Computed values

Q: What does r²SCAN give for Ga4 Hf1 V2 (I4/mmm, no. 139)?
A: The formation enthalpy is -0.44 eV per atom.

Q: What does r²SCAN+rVV10 give for Bi2Sn3Te2S4 (R-3m)?
A: The formation enthalpy is -0.38 eV per atom.

Task: estimate the r²SCAN result for Ga3 Ir2 La3 (Cmcm, no. 63).
Answer: formation enthalpy -0.81 eV per atom

Q: What does r²SCAN+rVV10 give for C2 Hf4 Si1 (Cmcm, no. 63)?
A: The formation enthalpy is -0.92 eV per atom.

Task: estimate the r²SCAN result for Co3 Fe2 Ge1 (P-3m1, no. 164).
Answer: formation enthalpy -0.21 eV per atom

Q: What does r²SCAN give for Gd1 Pb1 Pd1 (P-62m, no. 189)?
A: The formation enthalpy is -0.78 eV per atom.

Q: What does r²SCAN give for CsIO3 (R3m)?
A: The formation enthalpy is -1.02 eV per atom.
As measured, CsIO3 (phase not stated) has a formation enthalpy of -526.3 kJ/mol (298 K).

Q: What does r²SCANh give for orthorhombic neodymium ferrite?
A: The formation enthalpy is -2.84 eV per atom.
Experimentally, it has a formation enthalpy of -1358 kJ/mol (298.15 K, solid-state electrochemical cells and DSC).

Q: What does r²SCAN give for NbZn3 (I4/mmm)?
A: The formation enthalpy is 0.09 eV per atom.

Q: What does r²SCAN give for Ce2 Co3 Ru1 (R-3m, no. 166)?
A: The formation enthalpy is -0.19 eV per atom.

Q: What does r²SCAN give for ordered BeTe0.6Se0.4 (C2, no. 5)?
A: The formation enthalpy is -0.63 eV per atom.

Q: What does optB86b-vdW give for La4O4Se3 (Amm2)?
A: The formation enthalpy is -2.99 eV per atom.

Q: What does HSE give for thortveitite-type dicalcium diarsenate?
A: The formation enthalpy is -2.16 eV per atom.

Task: estimate the r²SCAN result for Ba18 Hg1 O54 Sr35 (P1, no. 1).
Answer: formation enthalpy -2.83 eV per atom

Q: What does r²SCAN give for Hf1 Re2 (P6_3/mmc, no. 194)?
A: The formation enthalpy is -0.44 eV per atom.

Task: estimate the r²SCAN result for C3 Si1 Zr4 (P6_3/mmc, no. 194).
Answer: formation enthalpy -0.94 eV per atom